First-principles data

tetragonal Br1 Cl1 Cs2 I4 Sn1 (space group I4mm)
functional: DFT (r2SCAN)
length of lattice vector a: 8.229 Å
cell length c: 11.36 Å
volumetric mass density: 4.351 g/cm³
average nearest-neighbour interatomic distance: 3.024 Å
shortest Br nearest-neighbour distance: 2.657 Å
d_max from Br to its first coordination shell: 2.657 Å

orthorhombic O4 V1 W1 (space group Cmmm), -1% equibiaxial strain in (010)
functional: DFT (PBE)
length of lattice vector a: 6.578 Å
cell length b: 6.880 Å
cell length c: 2.833 Å
volumetric mass density: 7.739 g/cm³
average nearest-neighbour interatomic distance: 1.956 Å
shortest O nearest-neighbour distance: 1.929 Å

rhombohedral BiFeO3 (space group R3c)
functional: PBE+U
length of lattice vector a: 5.619 Å
cell length c: 14.05 Å
measured: a = 5.578, c = 13.868 Å (rhombohedrally distorted perovskite, hexagonal setting)

PdNi3Ge4 (space group Pm), -1.5% uniaxial strain along [001]
functional: DFT (PBEsol)
length of lattice vector a: 5.439 Å
cell length b: 3.495 Å
cell length c: 5.788 Å
volumetric mass density: 8.648 g/cm³
average nearest-neighbour interatomic distance: 2.361 Å
shortest Pd nearest-neighbour distance: 2.418 Å

monoclinic Nb1 O8 Ta1 Y2 (space group C2), -1.5% [010] uniaxial strain
functional: DFT (r2SCAN)
length of lattice vector a: 7.049 Å
cell length b: 10.82 Å
cell length c: 5.093 Å
volumetric mass density: 6.579 g/cm³
average nearest-neighbour interatomic distance: 1.960 Å
shortest Ta nearest-neighbour distance: 1.869 Å

tetragonal Al8 Cu2 Ni1 Ti1 (space group P422), -2.4% equibiaxial strain in (110)
functional: DFT (PBEsol)
length of lattice vector a: 6.061 Å
cell length c: 4.826 Å
volumetric mass density: 4.216 g/cm³
average nearest-neighbour interatomic distance: 2.487 Å
shortest Cu nearest-neighbour distance: 2.413 Å
d_max from Cu to its first coordination shell: 2.605 Å

YTaCu2Si4 (space group P4mm), +0.8% biaxial strain in the (110) plane
functional: DFT (PBEsol)
length of lattice vector a: 3.644 Å
cell length c: 9.448 Å
volumetric mass density: 6.741 g/cm³
average nearest-neighbour interatomic distance: 2.515 Å
shortest Cu nearest-neighbour distance: 2.353 Å
d_max from Cu to its first coordination shell: 2.593 Å

orthorhombic O3 Si1 Zn1 (space group Ibam), starting from the Ibam structure
functional: DFT (PBEsol)
length of lattice vector a: 9.352 Å
cell length b: 10.91 Å
cell length c: 5.496 Å
volumetric mass density: 3.352 g/cm³
average nearest-neighbour interatomic distance: 1.689 Å
smallest separation between any zinc atom and another atom: 1.937 Å
measured: O3 Si1 Zn1 (ilmenite, R-3): density = 5.253 g/cm³ (X-ray density, powder X-ray diffraction)

spinel MgCo2O4
functional: PBE+U
length of lattice vector a: 8.155 Å
measured: a = 8.11 Å (spinel)

orthorhombic As1 In1 P1 Sb1 (space group Pmm2), -0.75% equibiaxial strain in (010)
functional: DFT (PBEsol)
length of lattice vector a: 3.951 Å
cell length b: 5.561 Å
cell length c: 4.037 Å
volumetric mass density: 6.412 g/cm³
average nearest-neighbour interatomic distance: 2.715 Å
shortest P nearest-neighbour distance: 2.731 Å

LaRu3Si2 (space group P6/mmm), started as P6/mmm
functional: DFT (PBEsol)
length of lattice vector a: 5.607 Å
cell length c: 3.609 Å
volumetric mass density: 8.419 g/cm³
average nearest-neighbour interatomic distance: 2.560 Å
smallest separation between any ruthenium atom and another atom: 2.424 Å
measured: a = 5.676, c = 3.558 Å (powder XRD at room temperature)

Zn2In2O5 (space group P63/mmc)
functional: DFT (PBE)
length of lattice vector a: 3.477 Å
cell length c: 23.17 Å
volumetric mass density: 6.030 g/cm³
average nearest-neighbour interatomic distance: 2.043 Å
measured: a = 3.376, c = 23.15 Å ((1,2)-type)

triclinic Mn1 Na1 O2 (space group P-1), -0.5% [001] uniaxial strain
functional: DFT (PBE)
length of lattice vector a: 2.853 Å
cell length b: 3.269 Å
cell length c: 5.547 Å
volumetric mass density: 4.066 g/cm³
average nearest-neighbour interatomic distance: 2.026 Å
shortest O nearest-neighbour distance: 1.916 Å
measured: unstrained Mn1 Na1 O2 (β, Pmmn): density = 4.2 g/cm³

orthorhombic Cd1 Mg1 S4 Sn2 (space group Cmmm), at 2 GPa
functional: DFT (r2SCAN)
length of lattice vector a: 7.848 Å
cell length b: 11.05 Å
cell length c: 3.905 Å
volumetric mass density: 4.926 g/cm³
average nearest-neighbour interatomic distance: 2.733 Å
shortest Sn nearest-neighbour distance: 2.764 Å

chalcopyrite CdSiAs2
functional: DFT (PBEsol)
length of lattice vector a: 5.885 Å
cell length c: 10.98 Å
volumetric mass density: 5.069 g/cm³
average nearest-neighbour interatomic distance: 2.435 Å
measured: a = 5.884, c = 10.882 Å (chalcopyrite, 298 K), density = 5.12 g/cm³ (chalcopyrite, from lattice constants)

tetragonal Mo2B (space group I4/mcm), -2% equibiaxial strain in (001)
functional: DFT (r2SCAN)
length of lattice vector a: 5.434 Å
cell length c: 4.845 Å
volumetric mass density: 9.411 g/cm³
average nearest-neighbour interatomic distance: 2.353 Å
shortest Mo nearest-neighbour distance: 2.353 Å
d_max from Mo to its first coordination shell: 3.045 Å
measured: unstrained Mo2B (I4/mcm): density = 9.3 g/cm³; unstrained Mo2B (tetragonal, I4/mcm): a = 5.543 Å